compound	symmetry	system	method	remark	result	observed
monoclinic GaAl3N3P	Cm, no. 8	+1.5% (010) biaxial strain	PET-MAD-S 1.6 (machine-learned potential)	without LO-TO splitting	top zone-centre optical mode 665 cm⁻¹	-
MgZn4Se2Te3	I-4m2	-	HSE06	-	lattice parameter along the a axis 4.269 Å; c-axis length 29.93 Å; crystal density 5.031 g/cm^3; mean nearest-neighbor separation 2.589 Å; distance from magnesium to the closest atom in its first coordination shell 2.585 Å; longest Mg bond length in the first coordination shell 2.585 Å	-
4H-silicon carbide	-	P = 7.5 GPa	PBEsol	-	K_0 251 GPa	SiC (4H, P63mc) at ambient pressure: bulk modulus 220 GPa (300 K)
KNaAsH	P3m1	-	LDA	-	mean atomic volume 22.3 Å3/atom	-
monoclinic Mn2Fe3	C2/m, no. 12	-	r2SCAN	doubtful: the run may have ended in a false, metastable or unconverged electronic or spin state	net magnetic moment μ 1.77 μ_B/atom	-
trigonal SnGeTiO6	P312, no. 149	-	rigid-ion Morse (force field)	-	C44 132.2 GPa; polycrystalline Poisson's ratio ν (Hill average) 0.259; longitudinal sound speed in the polycrystalline material 8.229 km s⁻¹; polycrystalline transverse sound velocity 4.692 km s⁻¹; elastic-constant Debye temperature T_D 706.8 K	-
cubic BeCd3S4	P-43m, no. 215	(001) biaxial strain, ε_∥ = +1%, ε_⊥ = 0	BLYP+D3(BJ)	-	energy difference ΔE with respect to the unstrained lattice 1.917 meV per atom; avg. in-plane stress (+ = tension) 1.379 GPa	-
CdHgSTe	R3m	-3.6% biaxial strain in the (10-10) plane	r2SCAN+D3(BJ)-ATM	-	energy difference ΔE with respect to the unstrained lattice 15.54 meV per atom; avg. in-plane stress (+ = tension) -2.333 GPa	-
monoclinic YScO4	Cm, no. 8	+1% (010) biaxial strain	r2SCANh	-	calculated lowest direct band-gap energy E_dir 5.103 eV	-
SrIn2S4	I422	-	r2SCAN+D3(BJ)-ATM	-	effective mass of electrons 0.30 m0	-
orthorhombic Pb2Sn2SSe3	Pmm2, no. 25	-	WC	without LO-TO splitting	top zone-centre optical mode 182 cm⁻¹	-
NbO-type tungsten mononitride	-	-	optPBE-vdW	-	mean atomic volume 11.8 Å3/atom	WN (P-6m2): volume 10.23 Å³/atom (diffraction)